## Cd1 Se1 Te2 Zn2 (Imm2)
PBEsol+D3(BJ) results
remark: doubtful: it includes the strain energy of another functional's geometry
heat of formation: -0.4 eV per atom

## Cu1 Nb1 (P4/mmm)
mBEEF results
heat of formation: 0.1 eV per atom

## As1 C1 Ti1 W1 (P-6m2)
optB88-vdW results
heat of formation: -0.5 eV per atom

## Cd4 Se1 Te3 (Cmmm)
DFT-r2SCAN results
heat of formation: -0.4 eV per atom

## Mo1 Ru4 Y3 (P4/mmm)
DFT-r2SCAN results
heat of formation: -0.2 eV per atom

## Ag3 As1 (Pmmn)
rSCAN results
remark: doubtful: it includes the strain energy of another functional's geometry
heat of formation: 0.1 eV per atom

## Cu1 La1 Mg1 (P-62m)
DFT-PBEsol results
heat of formation: 0.1 eV per atom

## Ga2 O3 (R3m)
RPA@r²SCAN results
heat of formation: -2.1 eV per atom
experiment: Ga2 O3 (C2/m): formation enthalpy = -1089 kJ/mol (298 K, Kubaschewski thermochemical tables)